Simulation summary

According to DFT (r2SCAN), cubic ThO2 has a static k value of 21. Experiment gives it a static permittivity of 18.6 (bulk material).

At the DFT (PBE) level, γ-Nb4N3 in I4/mmm (remark: doubtful: it includes the strain energy of another functional's geometry) shows a formation energy from the elements of -1.2 eV/atom.

According to DFT (PBEsol), Nd2CuO4 in I4/mmm (+3% uniaxial strain along [100]) has a lattice constant c of 11.71 angstrom, a ρ_calc of 7.663 g/cm3, a nearest-neighbor distance averaged over all atoms of 2.141 angstrom, a min. Nd–1NN distance of 2.286 angstrom, a maximum first-shell bond length around neodymium of 2.327 angstrom and a strain averaged over the two transverse directions of -0.937 %. Experiment gives unstrained Nd2CuO4 (I4/mmm) a = 3.943, c = 12.155 Å (X-ray powder diffraction). Experiment gives unstrained Nd2CuO4 (tetragonal, I4/mmm) a density of 7.3 g/cm³.

According to PBE+D3(BJ), 2H-SnS2 in P-3m1 has a static k value of 16. Experiment gives it a static permittivity of 17.8 (in the basal plane).

At the MS2 level, AlB2-type HfB2 in P6/mmm (at 4 GPa) shows a mean atomic volume of 10 Å3/atom. Measurements on HfB2 (P6/mmm) at ambient pressure find a volume of 9.90 Å³/atom (diffraction).

At the DFT (PBEsol) level, TaRu3 in Pm-3m (uniaxial [110] strain of +1.5%) (remark: without LO-TO splitting) shows a highest-frequency Γ mode without LO–TO splitting of 209 1/cm.

According to PBE+D3(BJ), Sb2S3 in R-3m has an elastic modulus C33 of 40.77 GPa and an elastic modulus C44 of 24.17 GPa.

According to DFT (PBE), EuCo2Al9 in P6/mmm (at 10 GPa) has a mean atomic volume of 16 Å3/atom. As measured, EuCo2Al9 (P6/mmm) at ambient pressure has a volume of 17.40 Å³/atom (293 K, diffraction).

At the DFT (PBEsol) level, Li3Fe3TeO8 in R-3m shows a unit-cell parameter a of 6.042 angstrom, a lattice constant c of 14.66 angstrom, a ρ_calc of 4.771 g/cm3, a nearest-neighbor distance averaged over all atoms of 2.026 angstrom, a min. Li–1NN distance of 2.147 angstrom and a maximum first-shell bond length around lithium of 2.213 angstrom.

At the DFT (r2SCAN) level, LiAgF4 in P21/c (+4.5% axial strain along [100] at fixed cross-section) shows a strain energy per atom of 6.323 meV/atom and a uniaxial stress (+ tensile, − compressive) of 3.190 GPa.

At the PET-OMat-S (machine-learned potential) level, TiPtAl2 in Pmn21 shows a mean atomic volume of 15 Å3/atom.

At the DFT (PBEsol) level, half-Heusler NiMnSb in F-43m (at 10 GPa) shows a unit-cell parameter a of 5.691 angstrom, a ρ_calc of 8.483 g/cm3, a nearest-neighbor distance averaged over all atoms of 2.464 angstrom, a min. Mn–1NN distance of 2.464 angstrom, a maximum first-shell bond length around manganese of 2.464 angstrom and a ΔV/V0 of -6.480 %. As measured, NiMnSb (C1_b half-Heusler, F-43m) at ambient pressure has a = 5.92 Å and a density of 7530 kg/m³, or 7.53 g/cm³.

According to DFT (PBE), ZrMn6Al6 in Immm has a unit-cell parameter a of 5.062 angstrom, a unit-cell parameter b of 8.408 angstrom and a lattice constant c of 8.565 angstrom.

At the PBE+D3(BJ) level, Pt3S2Se4 in P3m1 (+1.5% biaxial strain in the (0001) plane) shows a perpendicular strain ε⊥ along the (0001) normal of -2.132 %.

At the DFT (PBE) level, Ba2LaSbO6 in R-3 (biaxial ε∥ = +2%, (0001) plane) (remark: doubtful) shows a reciprocal of the direction-averaged inverse hole effective mass of 6.660 mₑ.

At the DFT (r2SCAN) level, orthorhombic PtGe (biaxial ε∥ = -0.8%, (001) plane) shows a maximum first-shell bond length around germanium of 2.664 angstrom and a perpendicular strain ε⊥ along the (001) normal of 0.864 %.

At the DFT (PBE) level, a two-dimensional crystal of NbO2 (-1.6% uniaxial strain along the shortest lattice vector) (remark: doubtful: the cells may differ in a second way, such as a distortion that only some of them made, so their differences needn't come from the stated change) shows a work function of 7.0 eV.

At the GFN1-xTB (tight binding) level, In5Ga3N8 in P-4 shows a Voigt–Reuss–Hill shear modulus of 37.22 GPa, an E_VRH of 97.40 GPa, an elastic modulus C11 of 119.0 GPa, an elastic modulus C12 of 68.31 GPa, an elastic modulus C13 of 66.96 GPa and an elastic modulus C33 of 120.7 GPa.

According to DFT (r2SCAN), YScAlN3 in Imm2 (remark: doubtful: it includes the strain energy of another functional's geometry) has a formation energy from the elements of -1.7 eV/atom.

At the DFT-LDA level, SnZnSSe in P3m1 shows a calculated band gap of 0.2 eV.

At the DFT (PBEsol) level, B2 LiAu (biaxial ε∥ = +1%, (111) plane) shows a mean atomic volume of 14 Å3/atom.

According to DFT-LDA, PtPdSi2 in Pmn21 (biaxial ε∥ = -3%, (001) plane) has an average DOS within approximately ±0.2 eV of the Fermi level of 0.258 states/eV per atom, a strain energy per atom of 23.47 meV/atom and an avg. in-plane stress (+ = tension) of -8.804 GPa.

According to hybrid DFT (HSE06), NaBiHf2O6 in R3 (fixed NaBiTi2O6 cell) has a calculated band gap of 3.8 eV.

According to DFT (r2SCAN), FeNi2 in I4/mmm has a net magnetic moment μ of 1.4 μB/atom. Experimentally, FeNi2 (alloy, Fm-3m) has a saturation moment per atom of 1.444 μB (2 K, SQUID).

At the DFT (PBEsol) level, D022 VNi3 in I4/mmm (at 3 GPa) shows a calculated band gap of 0.0 eV.

According to MACE-MPA-0 (machine-learned potential), IrCoGe in P63/mmc (remark: without LO-TO splitting) has a highest-frequency Γ mode without LO–TO splitting of 266 1/cm.

According to DFT (r2SCAN), CuBiOTe in P4/nmm (biaxial ε∥ = -1%, (001) plane) has a mean atomic volume of 19 Å3/atom.

According to DFT (r2SCAN), NiAuSi4 in P4/mmm has an average DOS within approximately ±0.2 eV of the Fermi level of 0.353 states/eV per atom.

At the DFT (PBEsol) level, WSiC2 in Cm (+1% axial strain along [100] at fixed cross-section) (remark: doubtful: the average over energy may be far from the value at the Fermi level itself, and can even change the other way) shows an average DOS within approximately ±0.4 eV of the Fermi level of 0.343 states/eV per atom.

At the PET-MAD-S 1.6 (machine-learned potential) level, Na2LiBi3S6 in P2/m shows a Voigt–Reuss–Hill shear modulus of 33.63 GPa, an E_VRH of 85.56 GPa, a νH of 0.272, a longitudinal sound velocity vl (polycrystalline) of 4.461 km/s, a polycrystalline transverse sound velocity of 2.496 km/s and a ΘD (elastic) of 293.6 K.

According to DFT-LDA, a sheet of VTe2 (on the lattice of MoTe2) has a largest atomic spin magnetic moment of 0.722 μ_B.

At the rigid-ion Morse (force field) level, MgZnSi2O6 in Cm (+1.5% biaxial strain in the (100) plane, other dimensions held) shows a strain energy per atom of 5.879 meV/atom and an avg. in-plane stress (+ = tension) of 5.988 GPa.